First-principles data

Ta4FeSi (P4/mcc) | r2SCAN | calculated band gap 0.0 eV
rhombohedral Sr3(AsO4)2 (R-3m, No. 166) | HSE06 | calculated band gap 6.2 eV
monoclinic Ge3As2P (C2/m, No. 12) | r2SCAN+rVV10 | calculated band gap 0.7 eV
LiMg2CdAlS5 (C2) | HSE06 | calculated band gap 4.2 eV
SmTiO2N (Pmc21) | HSE06 (remark: 4f levels left out) | calculated band gap 2.7 eV
trigonal MoHg7P13 (P-3, No. 147) | r2SCAN+rVV10 | calculated band gap 0.0 eV
orthorhombic SrTa2N4 (Pnma, No. 62) | HSE06 | calculated band gap 1.8 eV
Mg6GeSe8 (Fm-3m) | r2SCAN | calculated band gap 0.4 eV
orthorhombic Li2CuSiS4 (Pmn21, No. 31) | r2SCAN | calculated band gap 0.2 eV
TlAgS (Pnma) | HSE06 | calculated band gap 1.1 eV
orthorhombic CdZnSeS (Pmn21, No. 31) | HSE06 | calculated band gap 2.2 eV [observed: Cd0.5Zn0.5S0.5Se0.5 (wurtzite, P63mc): band gap = 2.45 eV (film, 300 K, optical transmission)]
orthorhombic GaNb5O12 (Cmmm, No. 65) | HSE06 | calculated band gap 0.0 eV
rhombohedral Ca2YbCd2As2Se2 (R-3m, No. 166) | r2SCAN | calculated band gap 0.2 eV
monoclinic Cs2BeSiTe4 (C2, No. 5) | DD-RSH-CAM with spin-orbit coupling | calculated band gap 2.9 eV
CsRbGdLuO4 (P2/m) | HSE06 | calculated band gap 4.0 eV
Ag2CdGeSe2S2 (Fmm2) | an optimally tuned hybrid with spin-orbit coupling | calculated band gap 1.4 eV